Simulation summary

Mg2CdSn3O6 (space group Cm), +2.25% shear strain between [100] and [010] by r2SCAN+D3(BJ) → mean electron mass 0.29 m_e
ZrFe5B2 (space group Immm) by DFT (r2SCAN) → density of states within about 0.2 eV of the Fermi level 0.335 states/eV per atom, spin polarisation near the Fermi level 2.31 %, largest spin moment on one atom 2.422 μB
monoclinic AlGaO3 (space group C2/c, no. 15), (001) in-plane biaxial strain of -1.6% by PET-OMAD-S (machine-learned potential) → energy relative to the unstrained cell 5.289 meV/atom, mean in-plane stress, positive in tension -5.511 GPa
tetragonal Fe2SiSn (space group P4/mmm, no. 123) by RPA@PBEsol (remark: doubtful: it includes the strain energy of another functional's geometry) → energy of formation 0.05 eV/atom
rhombohedral HfSTe (space group R-3m, no. 166) by rev-vdW-DF2 → density of states within about 0.2 eV of the Fermi level 0.256 states/eV per atom
tetragonal MoSi2Ti2 (space group P4/mbm, no. 127) by hybrid DFT (HSE06) → density of states within about 0.2 eV of the Fermi level 0.279 states/eV per atom
tetragonal MnPt9Sc2 (space group I4/mmm, no. 139), I4/mmm-ordered, unlike-pair fraction 67% by DFT (PBEsol) (remark: not the ground state) → volume 15.2 Å³/atom
Cr3Si (space group Pm-3n), +1% biaxial strain in the (001) plane by AM05 → volume 11.2 Å³/atom; vs lab value: unstrained Cr3Si (Pm-3n): volume 11.81 Å³/atom (diffraction)
In2Al2STe3 (space group P3m1) by rev-vdW-DF2 → mean electron mass 0.12 m_e
BiAs7Se12 (space group Pm) by r2SCAN+D3(BJ) → lattice constant a 11.33 Å, lattice constant b 3.755 Å, lattice constant c 11.93 Å, density 5.498 g/cm³, mean distance to the nearest neighbour 2.455 Å, β of the conventional cell 90.87 °
hexagonal InNi3, (0001) in-plane biaxial strain of +4.5% by hybrid DFT (HSE06) → density of states within about 0.2 eV of the Fermi level 0.324 states/eV per atom, spin polarisation near the Fermi level -32.75 %, largest spin moment on one atom 0.709 μB
rhombohedral CGeSn8 (space group R3m, no. 160) by DFT (r2SCAN) → volume 30.2 Å³/atom